First-principles data

Compound & Symmetry & System & Theory & Result & lab value \\
\hline
GaAl$_2$P$_3$ & I$\bar{4}$m2, No. 119 & +1.6% uniaxial strain parallel to [001] & PBEsol & lowest optical phonon at the zone centre (negative if imaginary) 106.8 cm⁻¹; mean lattice thermal conductivity at 300 K 38.44 W/(m K); lattice thermal conductivity across the c axis at 300 K 42.69 W/(m K); mean lattice thermal conductivity at 300 K with a single isotope of each element 39.23 W/(m K) & - \\
Lu & P6$_3$/mmc, No. 194 & - & PBEsol & resistivity at 300 K 38.3 μΩ cm & resistivity 58.2 μΩ cm (polycrystal, 295 K, handbook value) \\